First-principles data

With PBEsol, we obtain for Fe₂BaP₂O₈ [R3̄] a largest spin moment on one atom of 3.490 μB. As measured, Fe2BaP2O8 (R-3) has an ordered moment of 5 μB (for Fe, powder neutron diffraction).
Calculations on the (010) surface of Sc2Pt4AlGe [Amm2] (5.3 Å film) with r²SCAN+SOC yield a density of states within about 0.2 eV of the Fermi level of 0.504 states/eV per atom.
With PBEsol, we obtain for Zn₄STe₃ [Cm] a bulk modulus of 55 GPa.
With HSE06, we obtain for VTi₂Zr₂N₅(110) [I4mm] (d_slab = 6.5 Å) (remark: doubtful: it includes the strain energy of another functional's geometry) a surface energy of 1.22 J/m2.
Calculations on a P-for-C substitution (site 2 of 2) in AlTa₄C₃ MAX phase (16.7% P doping) with HSE06 yield a density of states within about 0.4 eV of the Fermi level of 0.253 states/eV per atom.
Calculations on NbTaN(112̄0) [P3̄m1] (d_slab = 9.3 Å) with mBEEF yield a density of states within about 0.2 eV of the Fermi level of 0.533 states/eV per atom.
With HSE12s, we obtain for InPS₂Se₂(100) [C2] (d_slab = 14.7 Å) a calculated smallest direct gap of 2.629 eV.
With HSEsol, we obtain for PtRu(110) [P4/nmm] (d_slab = 5.7 Å) a work function of 5.28 eV.
With HSE06, we obtain for AgSbSe [Pnma] an onset of strong absorption (10 per μm) of 1.319 eV, a reflectance at 589 nm of 33.10 %, a refractive index at 589 nm of 3.465, an extinction coefficient at 589 nm of 0.883, a refractive index at 193 nm of 1.940 and an extinction coefficient at 193 nm of 1.556.
With r²SCAN, we obtain for Ag₆Pd₂Pt(100) [C2/m] (d_slab = 16.9 Å) a mean distance to the nearest neighbour of 2.800 Å, a distance between the film's outermost nuclei of 15.56 Å and a shortest distance between two atoms of 2.693 Å.
Calculations on Au₄Cs₄I₃Br₉ [Amm2] with r²SCAN yield a mean distance from I to its nearest neighbour of 2.737 Å.
Calculations on a neutral Te-on-Sb antisite (next to 2 Se and 4 Te) in a sheet of Sb2SeTe2 (20-atom cell, from the pure elements) with PET-OMat-S (machine-learned potential) yield a formation energy of 0.89 eV.